Formula; Space group; experiment; Theory; Volume per atom [Å^3/atom]
PdPt5NiSn; Pmmm; -; SevenNet-0 (machine-learned potential); 15.7
CaMgP2Te3Se3; P1; -; HSE06+D3; 29.2
ordered GaP0.5As0.5; Pmc21; -; GFN1-xTB (tight binding); 23.2
ordered Na2AlScTe1.5Se2.5; Cm; -; PBEsol; 24.0
Ti2Ta2N3; Fmmm; -; r2SCAN; 11.3
Cs2ThCl6; Fm-3m; Cs2ThCl6 (P-3m1): volume = 33.68 Å³/atom (diffraction); HSE06; 37.3
Ti6TlSnC2; Fm-3m; -; LDA; 14.4
Zn3STe2; Imm2; -; Stillinger-Weber (force field); 25.4